{"formula": "Ba2In2Bi3", "sg": "C2/m, monoclinic", "xc": "r2SCAN", "volume [Å³/atom]": 38.3}
{"formula": "rock-salt GaTe", "sg": "Fm-3m", "xc": "r2SCAN+rVV10", "volume [Å³/atom]": 24.7, "measured": "GaTe (C2/m): volume 29.94 Å³/atom (diffraction)"}
{"formula": "Ga2TiO5", "sg": "P2_1/c, monoclinic", "case": "non-spin-polarized", "xc": "r2SCAN", "volume [Å³/atom]": 10.8}
{"formula": "Ba5Sb4", "sg": "Cmce, orthorhombic", "xc": "r2SCAN+rVV10", "volume [Å³/atom]": 40.7}
{"formula": "CsCl-type TbSb", "xc": "r2SCAN", "volume [Å³/atom]": 27.4, "measured": "TbSb (Fm-3m): volume 29.52 Å³/atom (diffraction)"}
{"formula": "γ-MoC", "xc": "r2SCAN", "volume [Å³/atom]": 10.3}
{"formula": "MgVO3", "sg": "P-1, triclinic", "xc": "r2SCAN+U", "volume [Å³/atom]": 10.0, "measured": "MgVO3 (Cmmm): volume 13.88 Å³/atom (diffraction)"}
{"formula": "Ca3Fe2Re2O12", "sg": "P1", "xc": "r2SCAN+U", "volume [Å³/atom]": 11.9}
{"formula": "BeRh2O4", "sg": "Pnma", "xc": "r2SCAN+U", "volume [Å³/atom]": 9.7}
{"formula": "Ga3AlN4", "sg": "Cm, monoclinic", "xc": "B3LYP", "volume [Å³/atom]": 11.4}
{"formula": "EuIr2P2", "sg": "P3_221, trigonal", "xc": "r2SCAN", "volume [Å³/atom]": 18.2}
{"formula": "KCdAuSe2", "sg": "Cmme, orthorhombic", "xc": "r2SCAN+rVV10", "volume [Å³/atom]": 27.4}
{"formula": "Er3TlS", "sg": "Pnma, orthorhombic", "xc": "r2SCAN", "volume [Å³/atom]": 25.0}
{"formula": "La2NiN", "sg": "Cmcm", "xc": "r2SCAN", "volume [Å³/atom]": 20.5}
{"formula": "Sb5S8", "sg": "F-43m", "xc": "r2SCAN+rVV10", "volume [Å³/atom]": 27.8}
{"formula": "Hg4Se3S", "sg": "P3221", "xc": "r2SCAN+rVV10", "volume [Å³/atom]": 25.6}